Simulation summary

Compound & Symmetry & Case & Functional & Remark & Result & lab value \\
\hline
BaLuCuTe₃ & Cmcm & - & PBEsol & - & formation energy -1.2 eV per atom & - \\
MoMn₂Al₅ & I4/mmm & -3% uniaxial strain along [100] & r2SCAN & - & mean atomic volume 14 Å3/atom & - \\
Sc₃VO₆ & R3 & - & HSE06 & - & maximum atom-resolved spin moment 1.841 μB & - \\
Sb₃Se₃O₂ & I4/mmm & - & MGGAC & - & calculated band gap Eg 0.0 eV & - \\
InGaAl₅N₇ & R3m & - & r2SCAN & - & compression modulus 195 GPa & - \\
infinite-layer LaNiO₂ & - & at 10 GPa & LAK & - & DOS within ~0.2 eV of EF 0.118 states/eV per atom; electron spin polarization in an energy window around EF 59.04 %; maximum atom-resolved spin moment 0.995 μB & - \\
Ag₃Rh₃Ni₆Al₄ & Cm & - & PBEsol & - & calculated band gap Eg 0.0 eV & - \\
Na2UO4 & Pbam & +3% shear strain between [100] and [010] & r2SCAN & - & mean nearest-neighbour (NN) spacing 2.118 Å; distance from uranium to the closest atom in its first coordination shell 1.912 Å; maximum distance from U to its first-shell neighbors 1.925 Å & - \\
BaPb2Te3 & P-3m1 & - & vdW-DF2 & - & θD from elastic constants 164.9 K & - \\
3R-TaS₂ & R3m & -0.5% biaxial strain in the (0001) plane & r2SCAN+D3(BJ) & - & DOS within ~0.2 eV of EF 0.735 states/eV per atom; ⟨vF⟩ 2.739 10⁵ m/s; ΔE vs. the undeformed cell 0.895 meV/atom; average in-plane stress (σxx + σyy)/2 (tensile > 0) -1.427 GPa & - \\
Ca₄Ni₄AlCd & Pmmm & - & PET-OMat-S (machine-learned potential) & - & compression modulus 54 GPa & - \\
Sc₂GeO₅ & C2/c & +2% uniaxial strain along [010] & PET-OMat-S (machine-learned potential) & - & mean atomic volume 13 Å3/atom & unstrained Sc2GeO5 (C2/c): volume 12.69 Å³/atom (diffraction) \\
PbBr₄ & C2/c & at 8 GPa & r2SCAN+D3(BJ) & doubtful & electron effective mass m* 0.28 m_e & - \\
Ag₅Si & P-62m & - & mBEEF & - & formation energy 0.2 eV per atom & - \\
Pb₂CdS₃ & Amm2 & - & SevenNet-0 (machine-learned potential) & - & mean atomic volume 26 Å3/atom & - \\
Cd₅Zn₂Te₇ & R3m & - & Stillinger-Weber (force field) & - & lowest zone-center optical phonon frequency (negative if imaginary) 20.42 1/cm & - \\
NaBeAs & P63/mmc & - & r2SCAN & - & lowest zone-center optical phonon frequency (negative if imaginary) 68.29 1/cm; average high-frequency dielectric constant 7.073; mean long-wavelength refractive index 2.659 & - \\
RbAlS₂ & P4₂/m & - & PBEsol & - & formation energy -1.3 eV per atom & - \\
Co₃Pt₇ & C2/m & - & EAM (force field) & - & compression modulus 274 GPa & - \\
Pt4AuNi5 & P4/mmm & - & PBEsol & - & compression modulus 238 GPa & - \\
HfTiP & P-62m & +1% uniaxial strain along [11-20] & PBEsol & - & mean atomic volume 16 Å3/atom & - \\
RuCo₂Ni & Cm & - & OFR2 & - & DOS within ~0.2 eV of EF 1.290 states/eV per atom; ⟨vF⟩ 2.593 10⁵ m/s; electron spin polarization in an energy window around EF -14.17 %; maximum atom-resolved spin moment 1.503 μB & - \\
Cu3BS4 & I-42m & - & BEEF-vdW & - & calculated band gap Eg 0.0 eV & - \\
CdCrSi₄O₁₀ & P4/ncc & on the lattice of MgCrSi4O10 & LDA+U & - & net spin moment 0.2 μB per atom & - \\
Rb₄TeSSe₄ & Cm & +0.8% biaxial strain in the (100) plane & MACE-MPA-0 (machine-learned potential) & - & mean atomic volume 37 Å3/atom & - \\
Rh₈Au & I4/mmm & - & r2SCAN & - & unit cell dimension a 8.160 Å; cell length c 3.834 Å; crystal density 13.27 g/cm³; mean nearest-neighbour (NN) spacing 2.648 Å; distance from gold to the closest atom in its first coordination shell 2.758 Å; maximum distance from Au to its first-shell neighbors 2.762 Å & - \\
Cd4HgZnSe6 & P3m1 & - & PBEsol & doubtful: the gap is so narrow that the bands may be crossed or inverted & calculated lowest direct bandgap 0.141 eV & - \\
diamond cubic Si & - & - & HSE06 & - & calculated band gap Eg 1.2 eV & band gap 1.1 eV (bulk) \\
NbRu₅NiAl₅ & I-4m2 & - & MS0 & - & DOS within ~0.4 eV of EF 0.408 states/eV per atom & - \\
MgTi₂O₄ & Cmcm & - & MS-B86bl & - & DOS within ~0.4 eV of EF 0.418 states/eV per atom & - \\
BiAs7S12 & Pm & -1.6% biaxial strain in the (010) plane & r2SCAN+D3(BJ) & - & ΔE vs. the undeformed cell 1.533 meV/atom; average in-plane stress (σxx + σyy)/2 (tensile > 0) -0.718 GPa & - \\
Sb2Se2Te & R-3m & +2% uniaxial strain along [11-20] & HSE06+D3 & - & mean atomic volume 29 Å3/atom & unstrained Sb2Se2Te (R3m): volume 28.79 Å³/atom (diffraction) \\